{"formula": "B19 MoIr", "xc": "DFT-r2SCAN", "cell parameter a [Å]": 4.426, "b [Å]": 2.759, "unit cell dimension c [Å]": 4.824, "density [g/cm3]": 16.24, "average nearest-neighbor distance ⟨dNN⟩ [Å]": 2.712, "measured": "a = 4.429, b = 2.752, c = 4.804 Å (polycrystal, X-ray powder diffraction, on the paper's own axes)"}
{"formula": "FePSe4", "sg": "C2/m, monoclinic", "xc": "rev-vdW-DF2", "magnetization M [Bohr magnetons per atom]": 0.15}
{"formula": "K2PdF3Cl", "sg": "Amm2, orthorhombic", "xc": "SCAN", "enthalpy of formation [eV atom⁻¹]": -2.22}
{"formula": "MgErIr4", "sg": "F-43m", "xc": "DFT-PBEsol", "calculated band-gap energy [eV]": 0.00}
{"formula": "Ba2Li6In", "sg": "P-3m1, trigonal", "case": "uniaxially strained by +1.5% along [0001]", "xc": "PET-OMat-S (machine-learned potential)", "volume [Å³ per atom]": 28.9}
{"formula": "FePb4", "sg": "P4/mcc, tetragonal", "xc": "DFT-HSE06", "remark": "doubtful", "volume [Å³ per atom]": 27.4}
{"formula": "Hf2VMoN2", "sg": "Amm2, orthorhombic", "xc": "DFT-r2SCAN", "volume [Å³ per atom]": 13.3}
{"formula": "CaSbO3", "sg": "R-3", "xc": "DFT-r2SCAN", "calculated band-gap energy [eV]": 1.93}